Computed values

* RuB₂ (Pmmn), (100) surface plane, 4.3 Å slab: optB88-vdW DOS within ~0.2 eV of EF 0.440 states/eV per atom
* BaSrCuO₂Br (R3m), (112̄0) surface plane, 6.1 Å slab: HSE06 E_vac − E_CBM 1.4 eV
* EuMnCoAs₂ (I4̄m2), Ge_As, 25% Ge doping: PBEsol total magnetization of the cell 13.11 μB, largest on-site spin moment 6.641 μB
* Sc2ZnAl (Fm-3m), (110) surface, 7.1 Å film: BLYP vacuum work function 3.0 eV
* NbW (Cmmm): PBE DOS within ~0.2 eV of EF 0.663 states/eV per atom, average vF 7.110 10⁵ m/s
* ferroelectric NaNO₂, (110) surface plane, 14.8 Å slab: HSE06@PBE calculated bandgap energy 4.4 eV [experimental value: bulk NaNO2 (Imm2): optical gap 3.14 eV (single crystal, 298 K, approximate, optical absorption edge)]
* wurtzite AlP (P63mc), (11-20) surface, 15.5 Å film: PBE+rVV10L (remark: doubtful: it includes the strain energy of another functional's geometry) E_surf 1.0 J/m²
* BiSbSe₃ (Pnma), (100) surface plane, 5.8 Å slab: PBE E_vac − E_CBM 4.5 eV
* Zn₆MoWN₈ (Pm): r2SCAN ρ 6.674 g/cc, mean nearest-neighbour (NN) spacing 1.928 angstrom, a-axis length 5.311 angstrom, unit-cell parameter b 6.515 angstrom, unit cell dimension c 5.639 angstrom, β (conventional cell) 90.03 degrees
* 3R-CaSi₂ (R3̄m), (101̄1) surface plane, 16.1 Å slab: PBEsol vacuum work function 3.9 eV
* ordered InAs₀.₅P₀.₅ (P4̄m2): GFN1-xTB (tight binding) Voigt–Reuss–Hill shear modulus 18.42 GPa, E_VRH 50.16 GPa, formation energy referenced to the F4̄3m phases of InAs and InP -25.58 meV/atom, Poisson's ratio (Hill) 0.361, aggregate compressional wave velocity VP 4.076 km/s, aggregate shear-wave velocity VS 1.899 km/s
* thortveitite-type In₂Ge₂O₇ (C2/m), (110) surface plane, 10.6 Å slab: LDA E_vac − E_CBM 6.2 eV
* Cd2SSe (Pmn21), (100) surface, 4.2 Å film: HSE06@PBE E_vac − E_CBM 3.4 eV
* fcc Cu, neutral V_Cu, periodic cell with 27 atoms: vdW-DF-cx DOS within ~0.4 eV of EF 0.257 states/eV per atom
* LuAuSn, (110)-oriented film, thickness ~7 Å, Hg replacing the outermost Au atoms: PBE DOS within ~0.2 eV of EF 0.554 states/eV per atom
* TiSiO₄ (P2₁), (001) surface plane, 4.8 Å slab: HSE06 calculated bandgap energy 2.2 eV
* ZnSiPAs (Cc), (010) surface plane, 3.9 Å slab: HSE06@PBE calculated bandgap energy 2.0 eV
* ordered PbS₀.₅Se₀.₅ (P4/nmm), (100) surface plane, 6.4 Å slab: PBEsol E_vac − E_CBM 4.0 eV
* InGa₂AlO₆ (R3), neutral Ga_In, 40-atom cell, chemical potentials of the pure elements: PBEsol defect formation energy -0.7 eV
* YZrRu2Cu2 (P3m1): r2SCAN DOS within ~0.4 eV of EF 0.824 states/eV per atom
* ordered Hf₀.₅Ti₀.₅O₂ (P2₁/m), (010) surface plane, 3.8 Å slab: PBEsol E_vac − E_CBM 3.4 eV
* Ca2Ag7 (Cmcm): SCAN (remark: doubtful: it includes the strain energy of another functional's geometry) formation energy -0.2 eV/atom [experimental value: formation enthalpy -169 kJ/mol (by solution calorimetry)]
* ordered Ge₀.₂₅Si₀.₇₅ (Imm2), (010) surface plane, film thickness: 6.4 Å, termination: H: r2SCAN E_vac − E_CBM 3.5 eV
* SrZn₂Sb₂ (P3̄m1): PBEsol DOS within ~0.4 eV of EF 0.068 states/eV per atom
* rhombohedral AlF₃, neutral V_Al, 32-atom supercell, F-rich conditions: PBEsol defect formation energy 3.9 eV
* MgZn₂Te₃ (P3m1), (112̄0) surface plane, 4.4 Å slab: PBEsol E_vac − E_CBM 3.0 eV
* Rb₂S₃ (Cmc2₁), (100) surface plane, 7.6 Å slab: HSE06@PBE calculated lowest direct band-gap energy E_dir 2.686 eV
* Li₂GeO₃ (Cmc2₁), (110) surface plane, 9.5 Å slab: RPBE (remark: doubtful: it includes the strain energy of another functional's geometry) E_surf 0.9 J/m²
* TiSn₃S₈ (R3̄m), neutral Tiᵢ, periodic cell with 24 atoms: r2SCAN largest atomic shift in the host crystal 0.266 angstrom
* ordered Mg₀.₇₅Zn₀.₂₅Se (P4̄3m): mBJ average electron effective mass 0.25 m_e
* Sc3AlN4 (R-3m), neutral N vacancy (next to 6 Sc), 32-atom cell, from the pure elements: PBEsol defect formation energy 3.8 eV
* C15 ZrV₂: PBEsol DOS within ~0.4 eV of EF 1.693 states/eV per atom